Compound & Space group & System & Theory & Remark & Result & expt. \\
\hline
SnGe2S3 & P4/mmm, No. 123 & - & MACE-MPA-0 (machine-learned potential) & - & formation energy per atom -0.25 eV per atom & - \\
Mn3IrN & Pm-3m, No. 221 & -0.5% biaxial strain in the (001) plane & DFT-PBE & doubtful & V/N 10.6 Å^3/atom & unstrained Mn3IrN (Pm-3m): volume 11.98 Å³/atom (diffraction) \\
AuInO2 & P4/mmm, No. 123 & - & rVV10 & - & D(E) averaged from about 0.2 eV below to about 0.2 eV above E_F 0.494 states/eV per atom; mean Fermi speed 2.513 10⁵ m/s & - \\
In2GaAl3P6 & Cm, No. 8 & - & PET-OMat-S (machine-learned potential) & - & wavenumber of the lowest-lying optical phonon at the Brillouin zone centre (negative if imaginary) 52.97 1/cm & - \\
B2 cobalt monosilicide & - & - & DFT-r2SCAN & doubtful & mean Fermi speed 3.727 10⁵ m/s & - \\
germanium & P43212, No. 96 & - & PET-MAD-S 1.6 (machine-learned potential) & - & V/N 20.8 Å^3/atom & volume 20.45 Å³/atom (diffraction) \\
Hg3S2Se & Imm2, No. 44 & - & DFT-PBEsol & - & formation energy per atom -0.20 eV per atom & - \\
FeCo5 & P-3m1, No. 164 & - & DFT-r2SCAN & - & D(E) averaged from about 0.2 eV below to about 0.2 eV above E_F 0.676 states/eV per atom; near-E_F spin polarization -64.48 %; maximum local spin moment 2.969 Bohr magnetons & - \\
Al7P6As & Cm, No. 8 & - & PET-MAD-S 1.6 (machine-learned potential) & - & V/N 20.8 Å^3/atom & - \\
Bi3SbSe3Te3 & R3m & - & PBE+D3(BJ) & - & lattice parameter a 4.236 Å; c-axis length 58.35 Å; mass density 7.517 g cm⁻³; mean nearest-neighbor separation 2.983 Å; shortest Bi–neighbor distance in the first coordination shell 2.893 Å; d_max from Bi to its first coordination shell 3.200 Å & - \\
Sb & Pm-3m & - & DFT-PBEsol & doubtful & D(E) averaged from about 0.2 eV below to about 0.2 eV above E_F 0.476 states/eV per atom & - \\
Al2PAs & P3m1, No. 156 & +2% biaxial strain in the (0001) plane & GFN1-xTB (tight binding) & - & wavenumber of the lowest-lying optical phonon at the Brillouin zone centre (negative if imaginary) 70.47 1/cm & - \\